First-principles data

r2SCAN predicts that Be₃HgTe₄ (P4̄3m) ((110) biaxial strain, ε = +1.5%) has an average volume per atom of 26.1 A^3/atom.
r2SCAN gives MgScAuCu (F4̄3m) an average volume per atom of 17.2 A^3/atom.
HSEsol gives Zr₂InN (R3m) an average volume per atom of 16.9 A^3/atom.
LDA predicts that ScIn₂AlN₄ (R3̄m) has an average volume per atom of 10.9 A^3/atom.
N12 gives Pb₅Sn₃ (R3m) an average volume per atom of 40.1 A^3/atom.
EAM (force field) gives AgNi₅ (Pmmm) an average volume per atom of 12.3 A^3/atom.
r²SCAN+SOC predicts that Mo₂Ru₄CuAl (R3̄m) has an average volume per atom of 13.9 A^3/atom.
r²SCAN+rVV10 gives ordered Si₀.₂₅Ge₀.₇₅ (R3m) an average volume per atom of 21.9 A^3/atom.
mBEEF predicts that B2 PdIn has an average volume per atom of 17.2 A^3/atom.
r²SCAN+D3(BJ)-ATM gives copper(II) sulphide (P6₃mc) ((0001) biaxial strain, ε = +2.4%) an average volume per atom of 17.4 A^3/atom. When unstrained CuS (P63/mmc) is measured, the volume is 16.97 Å³/atom (diffraction).
r2SCAN predicts that LuTaS4 (C2/c) (+1% uniaxial strain along [001]) has an average volume per atom of 21.1 A^3/atom.
MS1 predicts that ScRhPtZn (F4̄3m) has an average volume per atom of 15.1 A^3/atom.
HSE06 predicts that ZnSc₂ZrN₄ (I4̄) has an average volume per atom of 14.1 A^3/atom.
r2SCAN predicts that InBiO₄ (Cmmm) ((001) biaxial strain, ε = +0.75%) has an average volume per atom of 13.5 A^3/atom.
PET-MAD-S 1.6 (machine-learned potential) predicts that In₂AlP₂Sb (P3m1) has an average volume per atom of 26.9 A^3/atom.
r2SCAN gives CuAu-ordered Ga₀.₅Al₀.₅N (P4̄m2) (at p = 10 GPa) an average volume per atom of 10.4 A^3/atom.
AM05 predicts that SrZnCdF₆ (P312) has an average volume per atom of 15.6 A^3/atom.
r2SCAN gives Ir2CuGa (Fm-3m) an average volume per atom of 13.3 A^3/atom.
optB88-vdW predicts that LaIr₃Pt₂ (P6/mmm) has an average volume per atom of 18.5 A^3/atom.
rVV10 predicts that Sb₄Se₄TeS (P2/m) has an average volume per atom of 28.6 A^3/atom.
LDA gives K₂PtS₂ (Cmc2₁) an average volume per atom of 23.0 A^3/atom. In the lab, K2PtS2 (Immm) shows a volume of 23.82 Å³/atom (diffraction).
r2SCAN predicts that CsCaCO3F (P-6m2) has an average volume per atom of 16.2 A^3/atom. Experimentally, CsCaCO3F (P-62m) has a volume of 16.19 Å³/atom (293 K, diffraction).
r²SCAN+SOC gives Ti₆PtAs₂ (P6̄2m) an average volume per atom of 16.3 A^3/atom.
HSE06 predicts that WRu₃Al₂ (P4/mmm) ((100) biaxial strain, ε = -1%) has an average volume per atom of 13.6 A^3/atom.